crystal, symmetry, system, expt., method, remark, result
IPZn2, #160, "Ge replacing P, 1 out of 7", -, SCAN, "doubtful: the moment doesn't fit the electron count, so bands are partly filled on this k-mesh", total magnetic moment per cell 0.556 μ_B; highest spin moment of any atom 0.096 μ_B
ordered GeS0.5Te0.5, #6, "neutral vacant S site, +0.8% biaxial strain in the (001) plane of the ordered structure, 32-atom supercell", -, PBE, -, average outward relaxation of the first-neighbor shell around the defect -0.494 Å; maximum host-atom displacement 1.649 Å
ordered Ge0.5Si0.5O2, #20, -, -, PBE, -, V/N 15.3 Å³ per atom
C2TaTi, #166, -, -, PBEsol, -, "near-Fermi-level density of states (DOS, window half-width ≈ 0.2 eV) 0.295 states/eV per atom; Fermi velocity averaged over the Fermi surface 6.769 10⁵ m/s"
1T-Se2Ti, -, "freestanding sheet, 2-layer-thick film", -, r2SCAN, -, "near-Fermi-level density of states (DOS, window half-width ≈ 0.2 eV) 0.236 states/eV per atom"
NiCuSb2, P-3m1, "(10-10) surface, 7.0 Å film", -, PBEsol, -, "near-Fermi-level density of states (DOS, window half-width ≈ 0.2 eV) 0.557 states/eV per atom"
K3NbO8, #121, "N replacing O (3-fold site), 1 out of 16", -, PBEsol, -, total magnetic moment per cell 1 μ_B; highest spin moment of any atom 0.305 μ_B
GeSe6Sn2, #148, "freestanding sheet, 2-layer-thick film", -, PBE+D3(BJ), -, E_vac − E_VBM 5.80 eV
ordered GaP0.25As0.5Sb0.25, #160, "Si replacing As (site 2 of 2), doped with 25% silicon", -, PBEsol, -, "a-axis lattice constant 4.001 Å; unit-cell parameter c 40.16 Å; ⟨dNN⟩ (dopant site, 4-fold coordination) 2.419 Å; ΔV/V (per-atom volumes) -0.974 %"
HfPt2SSe5, #8, "freestanding sheet, 2-layer-thick film", -, LDA, "doubtful: the cells may differ in a second way, such as a distortion that only some of them made, so their differences needn't come from the stated change", CBM depth below vacuum 5.02 eV
CdHfO3, R3c, "(11-20) surface, 5.5 Å film", -, MACE-MPA-0 (machine-learned potential), -, surface energy per unit area 1.03 J/m^2
BN, F-43m, "(110) surface, 3.8 Å film", "BN (hexagonal (layered), P63/mmc): smallest direct gap 6.42 eV (film, 300 K, photocurrent excitation spectroscopy)", HSEsol, -, computed minimum direct band gap 1.968 eV
InP, -, "(110)-oriented surface, film thickness 10.5 Å", "electron affinity 4.4 eV ((110) face, derived from the photoelectric threshold)", HSE06@PBE, -, CBM depth below vacuum 3.96 eV
Ta, #229, "(001)-oriented surface, film thickness 16.4 Å", -, PBE, -, "near-Fermi-level density of states (DOS, window half-width ≈ 0.2 eV) 1.091 states/eV per atom"
h-BN-type MgO, -, "(10-10)-oriented surface, film thickness 9.1 Å", MgO (Fm-3m): ionisation energy 9.1 eV (UPS), HSE06, -, E_vac − E_VBM 6.38 eV
CNbTa, #156, "Pb replacing Ta, doped with 11.1% lead", -, LAK, -, "near-Fermi-level density of states (DOS, window half-width ≈ 0.4 eV) 0.282 states/eV per atom"
ordered Mg0.4Hg0.6S0.2Te0.8, #8, "neutral vacant Mg site (next to 4 Te), 30-atom supercell", -, HSE03, "doubtful: the step to a band edge, which was taken from another method's bands, may not hold here", computed widest DOS gap near the Fermi level EF 0.626 eV; computed HOMO-LUMO gap 0.000 eV
BiScSe2Te, #160, "freestanding sheet, 2-layer-thick film", -, optB88-vdW, doubtful, E_vac − E_VBM 6.03 eV
Ge2NbSi2Ti, #5, "(100)-oriented surface, film thickness 4.3 Å", -, PBEsol, -, surface energy per unit area 1.68 J/m^2
Mg2BeZn2S5, R3m, "As substituting for S (next to 1 Be and 3 Zn), 1 in 20", -, PBEsol, -, substitution energy E_sub 2.75 eV
AsSiTa, #129, "neutral As self-interstitial, 24-atom supercell", -, PBEsol, -, maximum host-atom displacement 2.112 Å
ordered Ga0.5Al1.5O3, #6, "neutral interstitial H atom, 30-atom supercell", "Ga0.5Al1.5O3 (alloy, R-3c): band gap 7.88 eV (film, XPS energy-loss onset)", PBEsol, -, computed widest DOS gap near the Fermi level EF 3.224 eV; computed HOMO-LUMO gap 0.000 eV
ordered ZrCoP0.5Sb0.5, #160, "(11-20)-oriented surface, film thickness 8.3 Å", -, PBE, -, average nearest-neighbor distance ⟨dNN⟩ 2.412 Å; height difference between the highest and lowest nuclei in the film 6.660 Å; minimum atomic pair distance r_min 2.291 Å
PbSe2Sn, #1, "Au replacing Pb (site 1 of 3), 1 out of 6", -, PET-OMAD-S (machine-learned potential), -, substitution energy E_sub 1.44 eV
ordered BiSbSe0.5Te2.5, #12, "freestanding sheet, 2-layer-thick film", -, r²SCAN+rVV10, -, E_vac − E_VBM 5.14 eV
AlIn3N6Sc2, -, "(010) surface slab, roughly 10 angstroms thick, using the ordered phase's crystallographic axes", -, rSCAN, -, E_vac − E_VBM 4.14 eV
rammelsbergite (As2Ni), #58, "(100)-oriented surface, film thickness 11.8 Å", -, LDA, -, "near-Fermi-level density of states (DOS, window half-width ≈ 0.2 eV) 0.339 states/eV per atom"
C2SiTi, #186, -, -, PBEsol, -, a-axis lattice constant 3.222 Å; unit-cell parameter c 10.28 Å
Mo4S6SeTe, P3m1, -, -, PBE+D3(BJ), -, a-axis lattice constant 3.203 Å; unit-cell parameter c 24.66 Å
SnSiO4, Cmmm, "(010) surface, 6.5 Å film", -, PBE, -, computed E_gap 1.58 eV
Cd2SnTe3, #139, "(100)-oriented surface, film thickness 6.6 Å", -, LDA, -, work function φ 4.83 eV
PbI2, Cmce, "sheet, 3 layers", -, rev-vdW-DF2, -, CBM depth below vacuum 4.06 eV